Computed values

We ran r²SCAN on La2ZrScGe2 (Immm) (at p = 2 GPa) and found that its DOS within ~0.2 eV of E_F is 1.209 states/eV per atom.

We ran PBEsol on copper(I) tetracyanoborate (P-43m) (+2.4% (111) biaxial strain) and found that its minimum optical phonon frequency ω_min at the Γ point (imaginary modes negative) is 95.04 cm^-1, its mean electronic dielectric constant ε_∞ is 3.241, its static refractive index n(0) averaged over directions is 1.800 and its birefringence n_∥ − n_⊥ relative to the optic axis is -0.029.

When SmIr2Sn2 (I4/mmm) is calculated with r²SCAN, the total magnetic moment per atom is 1.16 Bohr magnetons per atom.

We ran PBEsol on NbMo3CN (Imm2) and found that its theoretical band gap E_g is 0.00 eV.

We ran r²SCAN on YSc2InN4 (Pmmm) and found that its longest Y bond length in the first coordination shell is 2.350 angstrom.

When SrAg2S2 (P-3m1) is calculated with evGW0@PBEsol, the theoretical band gap E_g is 1.69 eV.

Experimentally, CsPbCO3F (P-6m2) has a highest zone-centre phonon of 1407 cm⁻¹ (vibrational spectroscopy). When CsPbCO3F (P-6m2) is calculated with PBEsol0 (remark: without LO-TO splitting), the ω_max(Γ) is 1493 cm^-1.

We ran PBEsol on LaIrIn5 (P4/mmm) and found that its DOS within ~0.2 eV of E_F is 0.333 states/eV per atom.

When BeSe (zincblende, F-43m) at ambient pressure is measured, the smallest direct gap is 5.5 eV (direct gap at zone centre). We ran HSE06 on zinc-blende beryllium selenide (F-43m) (at p = 5 GPa) and found that its theoretical E_g (direct) is 5.850 eV.

We ran HSE06 on Pd2CdCu3 (P4/mmm) and found that its ΔH_f is -0.19 eV atom⁻¹.

When FeIn3 (P4_2/mnm) is calculated with r²SCAN (remark: doubtful: a missing or small moment may come from starting with too little spin, or none), the mean atomic volume is 20.8 Å^3/atom.

We ran PET-OMAD-S (machine-learned potential) on MgZr2Ir3 (P4/mmm) and found that its mean atomic volume is 16.7 Å^3/atom.

We ran r²SCAN on Nb4RuAlN2 (P-6m2) and found that its DOS within ~0.2 eV of E_F is 0.490 states/eV per atom.

When LuAl (Pm-3m) (+1.6% uniaxial strain along [001], other dimensions held) is calculated with SevenNet-l3i5 (machine-learned potential), the total energy per atom referenced to zero strain is 1.218 meV per atom and the uniaxial tensile stress (negative in compression) is 1.103 GPa.

We ran HSE06 on Au4AgIn (C2/m) and found that its DOS within ~0.2 eV of E_F is 0.260 states/eV per atom.

When Cs3GaF6 (P-1) is calculated with PBEsol, the mean electronic dielectric constant ε_∞ is 2.374 and the static refractive index n(0) averaged over directions is 1.541.